First-principles data

crystal	symmetry	functional	calculated bandgap energy [eV]	experimental value
rock-salt LiBr	Fm-3m	HSE	6.31	band gap = 7.6 eV
aragonite calcium carbonate	-	HSE	6.80	-
Bi1 Fe3 O6	P6<sub>3</sub>/mcm, No. 193	r2SCAN+U+rVV10	1.12	-
Ba1 Sc2 Se4	P2/m, No. 10	HSE	1.55	-
KNa2BiO4	P2/c	QSGW	4.52	-
C1 Cl3 Cs4 N1 O1	I4mm, No. 107	HSE	5.59	-
NiFe3O5F	P21	r2SCAN+U	2.39	-
As2 B1 Mn1 O8	C2, No. 5	HSE	4.46	-